DFT results

GGA-PBEsol gives monoclinic zirconium dioxide a cell parameter a of 5.131 Å, a lattice parameter b of 5.215 Å, a length of lattice vector c of 5.297 Å, a ρ of 5.856 g cm⁻³, a ⟨dNN⟩ of 2.084 Å and an angle β between the conventional lattice vectors a and c of 99.58 °. In experiments on it, a = 5.145, b = 5.208 Å (monoclinic (baddeleyite), on the paper's own axes) and the density is 5.89 g/cm³ (baddeleyite). rVV10 gives Sb(Ge) (site 2 of 4) in Ge4STeSe2 (No. 6) (1-in-16 replacement) a cell parameter a of 4.610 Å, a lattice parameter b of 3.958 Å, a length of lattice vector c of 11.33 Å, an average nearest-neighbor distance at the doped site of 2.615 Å and a relative change in volume per atom of 0.651 %. GGA-PBEsol predicts that Ca2Au2Pb (No. 127) has a cell parameter a of 7.942 Å and a length of lattice vector c of 3.844 Å. Measurements on it find a = 8.038, c = 3.825 Å (293 K, diffraction). LDA predicts that EuTiO3 (I4/mcm) has a cell parameter a of 5.368 Å, a length of lattice vector c of 7.779 Å, a ρ of 7.342 g cm⁻³, a ⟨dNN⟩ of 2.044 Å and a mean interatomic distance between europium and its 8 nearest neighbouring atoms of 2.572 Å. In experiments on EuTiO3 (I4/mcm), a = 5.512, c = 7.816 Å (tetragonal perovskite, 100 K, synchrotron powder XRD). In experiments on EuTiO3 (perovskite type, Pm-3m), the density is 6.952 g/cm³ (X-ray cell volume). GGA-PBE gives P substituting for S (next to 2 Mg and 2 Zn) in MgZn3S4 (Pmm2) (under +3% of biaxial strain in the (001) plane, 25% P) a cell parameter a of 4.009 Å, a lattice parameter b of 8.027 Å, a length of lattice vector c of 5.404 Å, an average bond length at the dopant site (4 nearest neighbors) of 2.478 Å and a relative change in volume per atom of 1.969 %. GGA-PBE gives Cu2InGaO4 (No. 164) a cell parameter a of 3.189 Å and a length of lattice vector c of 11.68 Å. GGA-PBE predicts that Cu(Mg) (site 2 of 2) in Mg2SnSiN4 (No. 82) (1-in-8 replacement) has a cell parameter a of 4.738 Å, a length of lattice vector c of 8.840 Å, an average bond length at the dopant site (4 nearest neighbors) of 2.112 Å and a relative change in volume per atom of -0.572 %. GGA-PBE gives Mg(Zn) in zinc telluride (1-in-16 replacement) a cell parameter a of 6.201 Å, an average bond length at the dopant site (4 nearest neighbors) of 2.785 Å and a relative change in volume per atom of 1.035 %. GGA-PBEsol gives Si(Ge) in MgY2Ge2 (No. 127) (12.5% Si substitution) a cell parameter a of 7.195 Å, a length of lattice vector c of 4.184 Å, an average nearest-neighbor distance at the doped site of 2.462 Å and a relative change in volume per atom of -0.348 %. GGA-PBEsol predicts that In substituting for Cd (site 1 of 2) in CaCd2Zn5O8 (P3m1) (16.7% In) has a cell parameter a of 3.366 Å, a length of lattice vector c of 21.92 Å, an average bond length at the dopant site (4 nearest neighbors) of 2.079 Å and a relative change in volume per atom of 0.283 %. r²SCAN predicts that Cr (Im-3m) has a cell parameter a of 2.819 Å, a ρ of 7.705 g cm⁻³, a ⟨dNN⟩ of 2.442 Å and a smallest interatomic separation of 2.442 Å. As measured, it has a = 2.88 Å and a density of 7.19 g/cm³ (bcc, 293 K). PBE+D3(BJ) gives InGa3Te2Se2 (No. 156) a cell parameter a of 3.999 Å and a length of lattice vector c of 16.36 Å. GGA-PBEsol predicts that HfWO5 (Pm) has a cell parameter a of 3.879 Å, a lattice parameter b of 3.792 Å and a length of lattice vector c of 6.544 Å. GGA-PBE gives Bi2Sb2Te5Se (No. 8) a cell parameter a of 21.38 Å, a lattice parameter b of 4.347 Å, a length of lattice vector c of 7.527 Å, a ρ of 6.590 g cm⁻³, a ⟨dNN⟩ of 3.023 Å and an angle β between the conventional lattice vectors a and c of 96.89 °. GGA-PBE predicts that 2H-cuprous aluminate has a cell parameter a of 2.888 Å, a length of lattice vector c of 11.46 Å, a ρ of 4.916 g cm⁻³, a ⟨dNN⟩ of 1.902 Å and a smallest interatomic separation of 1.893 Å. In experiments on CuAlO2 (P63/mmc), a = 2.863, c = 11.314 Å (delafossite, 2H). In experiments on CuAlO2 (rhombohedral, R-3m), the density is 5.104 g/cm³ (X-ray). GGA-PBE gives Cd2P3Cl (No. 15) a cell parameter a of 8.104 Å, a lattice parameter b of 9.141 Å, a length of lattice vector c of 7.657 Å, a ρ of 4.207 g cm⁻³, a ⟨dNN⟩ of 2.412 Å and an angle β between the conventional lattice vectors a and c of 100.5 °. Measurements on it find a = 7.988, b = 8.988, c = 7.555 Å (on the paper's own axes). GGA-PBEsol predicts that Ga substituting for Sn in SnGe (R-3m) (1 in 14) has a cell parameter a of 4.286 Å, a length of lattice vector c of 21.19 Å, an average bond length at the dopant site (4 nearest neighbors) of 2.522 Å and a relative change in volume per atom of -1.718 %. PBE+D3(BJ) gives As(Se) in WTaS3Se (No. 156) (1-in-4 replacement) a cell parameter a of 3.262 Å, a length of lattice vector c of 12.10 Å, an average bond length at the dopant site (3 nearest neighbors) of 2.565 Å and a relative change in volume per atom of -0.409 %. GGA-PBEsol predicts that Cd substituting for Ga (site 2 of 3) in Ga3AlN4 (Pm) (1 in 12) has a cell parameter a of 5.202 Å, a lattice parameter b of 3.183 Å, a length of lattice vector c of 5.508 Å, an average bond length at the dopant site (4 nearest neighbors) of 2.173 Å and a relative change in volume per atom of 2.131 %. GGA-PBEsol gives C(N) (next to 5 Mo and 1 W) in WMo3N4 (No. 42) (1-in-12 replacement) a cell parameter a of 5.653 Å, a lattice parameter b of 5.702 Å, a length of lattice vector c of 9.878 Å, an average bond length at the dopant site (6 nearest neighbors) of 2.160 Å and a relative change in volume per atom of 0.180 %. r²SCAN gives Cu(Co) in CsCo2As2 (No. 139) (1-in-10 replacement) a cell parameter a of 3.835 Å, a length of lattice vector c of 14.89 Å, an average bond length at the dopant site (4 nearest neighbors) of 2.369 Å and a relative change in volume per atom of 1.752 %. r²SCAN predicts that ScZrGa2Ge2 (No. 38) has a cell parameter a of 3.967 Å, a lattice parameter b of 3.892 Å, a length of lattice vector c of 13.90 Å, a ρ of 6.514 g cm⁻³, a ⟨dNN⟩ of 2.792 Å and a smallest interatomic separation of 2.779 Å. GGA-PBEsol predicts that Pb(Re) in Ti2ReB2 (No. 127) (1-in-6 replacement) has a cell parameter a of 5.923 Å, a length of lattice vector c of 3.195 Å, an average bond length at the dopant site (12 nearest neighbors) of 2.700 Å and a relative change in volume per atom of 2.548 %. GGA-PBEsol gives a sheet of TiSe2 a cell parameter a of 3.474 Å, a ⟨dNN⟩ of 2.532 Å, a thickness excluding van der Waals radii of 3.091 Å and a mean interatomic distance between titanium and its 6 nearest neighbouring atoms of 2.532 Å. GGA-PBE gives Ga(Co) in Co3PtGeSi3 (No. 146) (16.7% Ga substitution) a cell parameter a of 6.475 Å, a length of lattice vector c of 8.612 Å, an average bond length at the dopant site (13 nearest neighbors) of 2.748 Å and a relative change in volume per atom of 6.661 %. GGA-PBEsol predicts that Ti(Zr) (next to 6 Hf and 6 Zr) in Hf2Zr3Pb (No. 187) (16.7% Ti substitution) has a cell parameter a of 3.216 Å, a length of lattice vector c of 14.89 Å, an average bond length at the dopant site (12 nearest neighbors) of 3.088 Å and a relative change in volume per atom of -1.951 %. GGA-PBE predicts that Pb(Sc) (site 2 of 2) in YSc2InN4 (No. 119) (1-in-8 replacement) has a cell parameter a of 4.715 Å, a length of lattice vector c of 9.345 Å and a relative change in volume per atom of 2.350 %. GGA-PBEsol gives Bi(S) in rock-salt calcium sulphide (No. 225) (25% Bi substitution) a cell parameter a of 5.864 Å, an average bond length at the dopant site (6 nearest neighbors) of 2.932 Å and a relative change in volume per atom of 12.83 %. GGA-PBE predicts that Zn(Ge) in Al6SiGe (No. 187) (25% Zn substitution) has a cell parameter a of 5.668 Å, a length of lattice vector c of 4.777 Å, an average bond length at the dopant site (12 nearest neighbors) of 2.845 Å and a relative change in volume per atom of -0.716 %. r2SCAN+D3(BJ) predicts that Nb(W) (next to 3 S and 3 Se) in W2SSe3 (No. 156) (1-in-8 replacement) has a cell parameter a of 3.291 Å, a length of lattice vector c of 12.74 Å, an average bond length at the dopant site (6 nearest neighbors) of 2.507 Å and a relative change in volume per atom of 0.496 %. GGA-PBE gives Br substituting for Te (site 3 of 3) in Rb2TeS (P3) (1 in 9) a cell parameter a of 9.503 Å, a length of lattice vector c of 6.503 Å, an average nearest-neighbor distance at the doped site of 3.396 Å and a relative change in volume per atom of -1.118 %. PBE+D3(BJ) predicts that TaNbSSe3 (No. 156) has a cell parameter a of 3.395 Å and a length of lattice vector c of 24.36 Å.